{"formula": "Na₂LiTi₃C₃", "sg": "Cmcm", "case": "spin-restricted", "xc": "r2SCAN meta-GGA", "formation energy [eV/atom]": 0.2}
{"formula": "TiGe₂O₆", "sg": "Cc", "case": "(101) slab", "xc": "r2SCAN meta-GGA", "surface energy [J/m2]": 0.8}
{"formula": "Cu₂NiO₄", "sg": "C2/m", "case": "(100) slab", "xc": "r2SCAN meta-GGA", "surface energy [J/m2]": 0.2}
{"formula": "β-NbPd3", "sg": "Pmmn", "case": "(011) surface", "xc": "r2SCAN meta-GGA", "surface energy [J/m2]": 1.9}
{"formula": "Co2GeSi", "sg": "P21", "case": "(001) surface, no spin", "xc": "r2SCAN meta-GGA", "surface energy [J/m2]": 1.7}
{"formula": "Cu₃Au₂", "sg": "I4/mmm", "case": "(110) slab", "xc": "r2SCAN+rVV10", "surface energy [J/m2]": 1.5, "measured": "Cu0.6Au0.4 (alloy): mean surface energy = 0.93 J/m² (1123 K)"}
{"formula": "Sc₂TeSe", "sg": "R-3m", "xc": "r2SCAN meta-GGA", "bulk modulus [GPa]": 76}
{"formula": "CsLaCo₂Ni₂As₄", "sg": "P-4m2", "xc": "r2SCAN meta-GGA", "density [g/cm³]": 6.64, "cohesive energy [eV/atom]": 4.10, "states at Fermi level [per eV per atom]": 0.46}
{"formula": "WMoB₂", "sg": "Pmc2₁", "case": "(102) slab, slab: large", "xc": "r2SCAN meta-GGA", "adsorption energy of H2O by r2SCAN [eV]": -0.81, "adsorption energy of NH3 by r2SCAN [eV]": -1.32, "adsorption energy of H2O less that of NH3 by r2SCAN [eV]": 0.51}
{"formula": "Ti₃NbN₄", "sg": "Pm-3m", "xc": "r2SCAN meta-GGA", "density [g/cm³]": 6.18, "energy above competing phases [meV/atom]": 61, "cohesive energy [eV/atom]": 6.68, "states at Fermi level [per eV per atom]": 0.43}
{"formula": "KNi₂AlO₆", "sg": "R-3", "xc": "r2SCAN+U", "volume [Å³/atom]": 13}
{"formula": "GaAl₃O₆", "sg": "P-1", "xc": "HSE06 hybrid DFT", "theoretical least direct gap [eV]": 5.95, "density [g/cm³]": 4.27, "energy above competing phases [meV/atom]": 11, "measured": "GaAl3O6 (alloy, R-3c): band gap = 7.88 eV (film, XPS energy-loss onset)"}
{"formula": "Ac₃O₃(BO₃)", "sg": "Cmc2₁", "xc": "r2SCAN meta-GGA", "bulk modulus [GPa]": 97}
{"formula": "Sr₃Pd₂B₂ON₂", "sg": "I4/mmm", "xc": "r2SCAN+rVV10", "formation energy [eV/atom]": -1.4}
{"formula": "Cd₁₄TiSe₁₆", "sg": "Pma2", "xc": "r2SCAN+rVV10", "volume [Å³/atom]": 28}
{"formula": "Na2SrGeS4", "sg": "Fmm2", "xc": "HSEsol", "theoretical least direct gap [eV]": 3.47, "density [g/cm³]": 3.15, "energy above competing phases [meV/atom]": 29, "measured": "Na2SrGeS4 (R3c): band gap = 3.8 eV (powder, optical absorption edge); Na2SrGeS4 (trigonal, R3c): density = 2.998 g/cm³ (calculated from X-ray cell)"}
{"formula": "pyrochlore Sc₂Ge₂O₇", "case": "(111) slab", "xc": "r2SCAN meta-GGA", "surface energy [J/m2]": 1.6}
{"formula": "BaBiTe₂F", "sg": "P2₁/m", "xc": "vdW-DF3-opt2", "net magnetic moment [μB/atom]": 0.0}
{"formula": "GdHg₈Zn₇PSe₈S₇", "sg": "R3m", "xc": "r2SCAN+rVV10", "remark": "the magnetic order is undecided", "net magnetic moment [μB/atom]": 0.2}
{"formula": "TlSmS₂", "sg": "R-3m", "case": "(0001) slab", "xc": "r2SCAN+rVV10", "surface energy [J/m2]": 0.3}
{"formula": "Ba₃SnS₅", "sg": "P4/ncc", "xc": "HSE06 hybrid DFT", "theoretical least direct gap [eV]": 2.96, "theoretical band gap with spin-orbit coupling [eV]": 2.97}
{"formula": "Ba5Ru2O9I2", "sg": "P63/mmc", "xc": "HSE06 hybrid DFT", "theoretical band gap [eV]": 2.8}
{"formula": "SrZn₄Se₅", "sg": "P2₁3", "xc": "r2SCAN meta-GGA", "volume [Å³/atom]": 24}
{"formula": "BaY₂F₈", "sg": "C2/m", "xc": "r2SCAN+rVV10", "shear modulus [GPa]": 39, "Young's modulus [GPa]": 104}